First-principles data

FeCoPt intermetallic (No. 62) by MS1 → calculated band gap 0.00 eV
HfRhPb intermetallic (No. 62) by vdW-DF2 → calculated band gap 0.00 eV
Rh2Pt7 (Fmmm), on the lattice of Co2Pt7 by DFT-HSE06 → calculated band gap 0.00 eV
Si2SbTe2Se (No. 6), constrained to the Ge2SbTe2Se lattice by optB88-vdW → calculated band gap 0.00 eV
P4SeO7 (No. 2), at a pressure of 2 GPa by HSE06+D3(BJ) → calculated band gap 4.17 eV
Zr5Mn4Ru intermetallic (No. 123), constrained to the Nb5Mn4Ru lattice by PBEsol+DMFT → calculated band gap 0.00 eV
powellite (MoCaO4) by DFT (LDA) → calculated band gap 3.33 eV [measured: band gap = 3.79 eV (tetragonal scheelite, powder, UV-vis diffuse reflectance)]
C22H10Cl4N2 (No. 2), at a pressure of 3 GPa by rVV10 → calculated band gap 1.22 eV
copper tin telluride (Cu2Sn2Te3) (No. 14) by DFT-HSE06 → calculated band gap 0.00 eV
C6H14AgN4O12 (P-1), +2% biaxial strain in the (001) plane by HSE06+D3(BJ) → calculated band gap 0.00 eV
NiCN2 (No. 194), constrained to the PbCN2 lattice by DFT-HSE06 → calculated band gap 1.45 eV
indium scandium nitride (InSc3N4) (No. 160), ε_biax = +3.6% in the (0001) plane, all other strains zero by DFT-PBEsol → calculated band gap 1.62 eV
WRhNi2 (P4/mmm), on the lattice of TaRhNi2 by DFT-HSE06 → calculated band gap 0.00 eV
HfPtIn5 intermetallic (No. 123) by HISS → calculated band gap 0.00 eV
ZnGeO3 ilmenite, under +2.25% shear between [0001] and [1-100] by DFT-PBEsol → calculated band gap 2.31 eV
barium lutetium ruthenium oxide (Ba2LuRuO6) (No. 123), constrained to the Sr2LuRuO6 lattice by PBEsol+DMFT → calculated band gap 0.00 eV